First-principles data

PBE+D3(BJ) gives a neutral missing Te atom in Ga4TeSe3 [P3m1] (32 atoms per supercell) a mean outward NN displacement Δr around the defect of -0.317 Å and a max. displacement of host atoms of 0.336 Å.
Measurements on Al2O3 (phase not stated) find a mean surface energy of 0.9 J/m². SevenNet-0 (machine-learned potential) predicts that the (110) facet of θ-Al2O3 (d_slab = 8.6 Å) has a surface energy per unit area of 1.7 J/m^2.
LDA predicts that La2YScO6 [Cm] has a density of 6.191 g/cm3, a nearest-neighbor distance averaged over all atoms of 2.177 Å, a cell length a of 13.03 Å, a cell parameter along the b axis of 3.745 Å, a c of 6.330 Å and an angle β between the conventional lattice vectors a and c of 118.1 degrees.
PBEsol predicts that Nb substituting for Zr in rock-salt ZrN [Fm-3m] (1 in 16) has a cell length a of 4.541 Å, an average nearest-neighbor distance at the 6-coordinate dopant site of 2.272 Å and a change in cell volume per atom of -0.720 %.
PBEsol gives TiAg3 [Pm-3m] a formation energy of 0.2 eV atom⁻¹.
HSE03 gives a (010) film of TiSi (about 7 Å thick, with Cu for the outermost Si) a theoretical band-gap energy of 0.0 eV.
PBEsol gives HfNb2Mo3N6 [P-62m] a formation energy of -1.0 eV atom⁻¹.
PBE+D3(BJ) predicts that Bi at the Se position (site 1 of 3) in In4Se3S [P3m1] (1 in every 12 substituted) has a cell length a of 4.004 Å, a c of 16.64 Å, an average nearest-neighbor distance at the 3-coordinate dopant site of 2.919 Å and a change in cell volume per atom of 1.261 %.
As measured, bulk Cd5SeTe4 (alloy, F-43m) has a band gap of 1.43 eV (photoluminescence). LDA gives the (010) surface of Cd5SeTe4 [R3m] (6.8 Å film) a theoretical band-gap energy of 1.4 eV.
vdW-DF-cx gives a neutral missing Te atom (next to 6 Ge) in GaGe2SbTe5 [P3m1] (vs. pure elements, 36 atoms/cell) (remark: doubtful: it includes the strain energy of another functional's geometry) a formation energy of 1.6 eV.
PBEsol predicts that a neutral Hf vacancy in Hf3TiO8 [P-43m] (24-atom cell, from the pure elements) has a formation energy of 17.0 eV.
PBEsol predicts that the (110) facet of Rb3BrI2 [P4/mmm] (d_slab = 12.1 Å) has a nearest-neighbor distance averaged over all atoms of 3.584 Å, a film thickness (nucleus to nucleus) of 9.332 Å and a shortest interatomic contact of 3.434 Å.